double perovskite MoZnSr2O6 in I4/m
functional: r²SCAN
volume per atom: 12.4 Å3/atom
expt.: volume = 12.46 Å³/atom (diffraction)

CdCu2GeTeS3 in Cm, As_S defect
functional: r²SCAN, against HSE06's band edges
acceptor ionisation energy (EA − EV): 0.10 eV
deepest defect transition level, from the nearer of the VBM and CBM: 0.10 eV

Cu2Ge3O8 in C2/m
functional: r²SCAN+rVV10
shear modulus μ: 80 GPa
Young's modulus E: 206 GPa

Dy3NTe3 in P2_1/c
functional: r²SCAN+rVV10
formation energy: -1.79 eV atom⁻¹

Bi4Pb7Se13 in C2/m
functional: r²SCAN+rVV10
volume per atom: 29.1 Å3/atom
expt.: volume = 28.80 Å³/atom (300 K, diffraction)

Ta2Rh3Pd3 in Pmmm
functional: r²SCAN
formation energy: -0.54 eV atom⁻¹

Sn16Be15BP32 in P-4
functional: r²SCAN
D_calc: 3.99 g/cm3
signed distance to the hull of all other phases (positive above): 32 meV per atom
atomization energy per atom: 3.75 eV atom⁻¹
density of states at the Fermi level: 0.09 per eV per atom

ZnPt4La2Si3 in P-4m2, (112) facet
functional: r²SCAN
remark: on (112), S next to La, H to La and Pt
dissociation barrier of adsorbed H2S (r2SCAN): 0.00 eV
transition-state energy ETS for dissociative adsorption of H2S (r²SCAN): -0.667 eV

Ni9Mg2Pr in R-3m, (11-20) facet
functional: r²SCAN
surface formation energy: 1.86 J/m²

MgCu2GeTe4 in I-42m
functional: r²SCAN
volume per atom: 28.4 Å3/atom

Ni3Fe3B2 in P2_1
functional: r²SCAN+rVV10
energy cost of the most favourable interchange of two atoms of different species: -0.17 eV

Nb8Ta7HfC16 in P-1, (312) facet
functional: r²SCAN
surface formation energy: 1.66 J/m²

SrGeSe2 in P2_1/c
functional: HSE06
calculated bandgap energy: 2.02 eV

Bi3Sr4 in I-43d, (310) facet
functional: PBEsol
surface formation energy: 0.56 J/m²

Pt3Ge2 in Cmcm, (100) facet
functional: r²SCAN
surface formation energy: 1.13 J/m²

W2B in I4/mcm, (001) surface
functional: PBEsol
surface formation energy: 3.37 J/m²